DFT results

- TiSiO4 (Cmmm, no. 65): DFT-r2SCAN cell volume per atom 9.1 Å3/atom
- Sr2AlTaO6 (I4/m): LDA+U (remark: doubtful) hole effective mass (harmonic mean over directions) 1.147 m_0
- Au3Al (Pm-3m, no. 221): rMS-RPBEl mean density of states in a window of roughly ±0.2 eV centred on EF 0.317 states/eV per atom, Fermi-surface average of vF 11.06 10⁵ m/s
- epsilon-Ti2N, -1.5% uniaxial strain parallel to [110]: DFT-PBEsol cell volume per atom 11.9 Å3/atom [expt.: unstrained Ti2N (P42/mnm): volume 12.37 Å³/atom (diffraction)]
- Cr7Mo (I4/mmm, no. 139), +2% biaxial (001) strain at constant perpendicular cell length: DFT-HSE06 (remark: without LO-TO splitting) ω_max(Γ) 354 cm⁻¹
- half-Heusler PtMgSb: DFT-HSE06 cell volume per atom 20.6 Å3/atom
- MoRbTeO6 (P312, no. 149), +1% uniaxial strain parallel to [0001]: PBEsol+DMFT long-time d-shell moment in the paramagnet (maximum over sites) 0.377 Bohr magnetons, largest instantaneous d-shell moment m_inst 1.594 Bohr magnetons, mass enhancement m*/m 1.601
- 2H-TaSe2 (P63/mmc), +0.8% uniaxial strain along [1-100]: SCAN mean density of states in a window of roughly ±0.2 eV centred on EF 0.788 states/eV per atom